crystal	space group	case	method	remark	result	experimental value
molybdenum hafnium oxide (MoHfO4)	#65	8 GPa	LDA+U	-	electronic DOS in a window of about ±0.2 eV centered on the Fermi energy 0.223 states/eV per atom; DOS spin polarization near EF 100 %; maximum site-projected spin moment 1.894 μB	-
Y2AsPS8	#119	-	LAK	-	theoretical minimum direct energy gap 1.202 eV	-
BN	F-43m	-1% biaxial strain in the (001) plane	r2SCAN	-	strain energy 3.659 meV per atom; average in-plane stress (σxx + σyy)/2 (tensile > 0) -9.562 GPa	-
SbP4TaO10	#7	-	PBE	-	K0 39 GPa	-
gallium aluminum phosphide (GaAl2P3)	#119	+1% biaxial strain parallel to (100)	GW (G0W0@PBEsol)	-	theoretical minimum direct energy gap 2.546 eV	-
Cr2PBr2I	#25	ferromagnetic	r²SCAN+rVV10	-	volume per atom 25 Å³ per atom	-
B-Nb2O5	C2/c	-	PBEsol	doubtful: it includes the strain energy of another functional's geometry	E_form -2.8 eV per atom	Nb2O5 (phase not stated): formation enthalpy -1940 kJ/mol (298 K)
CuGaBr4	P2/m	-	r²SCAN+D3(BJ)	doubtful	hole effective mass mh* harmonically averaged over directions 1.572 mₑ	-
ordered Sn0.5Si0.5O2	#5	uniaxially strained by +2% along [001]	MS2	doubtful	hole effective mass mh* harmonically averaged over directions 6.625 mₑ	-
Ga2LaBO6	#155	-	TPSS	-	theoretical energy band gap 1.3 eV	-
Sn2GeMgO4	-	nanosheet, -0.8% uniaxial strain along the shortest lattice vector	PET-OMAD-S (machine-learned potential)	-	strain energy 0.229 meV per atom; uniaxial stress (tension positive) -0.253 N/m	-
Ag3SI	#155	-	vdW-DF2	-	volume per atom 27 Å³ per atom	Ag3SI (R3): volume 23.27 Å³/atom (diffraction)
CrNiFe4O8	Imm2	-	PBE+U	-	volume per atom 11 Å³ per atom	-
kalsilite (AlKSiO4)	#173	-	r2SCAN	-	volume per atom 14 Å³ per atom	volume 14.32 Å³/atom (diffraction)
CoPd3 intermetallic	#194	same cell size and shape as CoNi3	r2SCAN	-	magnetization M 0.8 μB/atom	unstrained CoPd3 (phase not stated): saturation moment per atom 0.85 μB (extrapolated to 0 K and infinite field, magnetic induction)
ordered In0.75Ga0.25P	#47	-	PBEsol	-	a 3.787 Å; length of lattice vector b 3.806 Å; lattice constant c 11.07 Å; density 5.601 g cm⁻³; average nearest-neighbor distance 2.702 Å; minimum distance from P to its nearest neighbors 2.581 Å	-